Calculations on Al6Ni2TaTi3 (P2/m) with SevenNet-0 (machine-learned potential) yield a formation energy of -0.51 eV per atom.
With RPBE, we obtain for C3Hf2N3NbZr3 (P31m) (remark: doubtful: it includes the strain energy of another functional's geometry) a formation energy of -1.07 eV per atom.
With MACE-MPA-0 (machine-learned potential), we obtain for a (100) slab of AlGa2Li3O6 (C2/m) (4.2 Å thin film) a surface energy of 1.93 J/m².
With PBE+D3(BJ), we obtain for Al2Ga3Sb5 (I-4m2) (remark: doubtful: it includes the strain energy of another functional's geometry) a formation energy of -0.10 eV per atom.
Calculations on a (001) slab of rutile GeO2 (7.3 Å thin film) with GGA-PBE yield a surface energy of 2.09 J/m².
Calculations on an arsenic-on-tin substitution in NbS2Sn (P63/mmc) (1 in every 8 substituted) with revTPSS (remark: doubtful: it includes the strain energy of another functional's geometry) yield a substitution energy of 0.73 eV.
Calculations on a sheet of GaS (P63mc) (3 layers) with MS2 yield an ionization potential of 5.96 eV. Experiment gives GaS (P63/mmc) an ionisation energy of 6.5 eV (ultraviolet photoemission in ultrahigh vacuum).
With DFT-LDA, we obtain for TiAl2 (Cmcm) (remark: doubtful: it includes the strain energy of another functional's geometry) a formation energy of -0.36 eV per atom.
With GGA-PBEsol, we obtain for a (11-20) slab of BiCu2Ga (P-6m2) (8.1 Å thin film) a mean distance to the nearest neighbour of 2.544 Å, a distance between the film's outermost nuclei of 7.492 Å and a shortest distance between two atoms of 2.412 Å.
With DFT-LDA, we obtain for a film with its surfaces parallel to the (001) planes of NbSi4W (t ≈ 12 Å, outermost Si atoms replaced with As) a calculated band gap of 0.00 eV.
With r²SCAN, we obtain for a (11-20) slab of PbSb2O6-type CaO6Sb2 (7.9 Å thin film) (remark: doubtful: it includes the strain energy of another functional's geometry) a surface energy of 1.54 J/m².
With GGA-PBE, we obtain for a (001) slab of B27-BTi (4.5 Å thin film) a work function of 3.84 eV.
Calculations on a boron-on-silicon substitution (site 5 of 5) in Ge3Si5 (P1) (1 in every 20 substituted) with GGA-PBEsol yield a lattice constant a of 3.828 Å, a lattice constant b of 6.334 Å, a lattice constant c of 7.346 Å, a mean distance from the doped site to its 4 nearest neighbours of 2.053 Å and a change in volume per atom of -3.019 %.
With AM05, we obtain for PtAgCu3 (R3m) (remark: doubtful: it includes the strain energy of another functional's geometry) a formation energy of 0.06 eV per atom.
Calculations on a freestanding sheet of BiSbSe2Te (R3m) (1-layer-thick film) with MACE-MPA-0+D3(BJ) (machine-learned potential) yield a cleavage energy of 0.39 J/m².
With GGA-PBEsol, we obtain for a (101) slab of RuSn2 (I4/mcm) (6.4 Å thin film) a calculated band gap of 0.00 eV.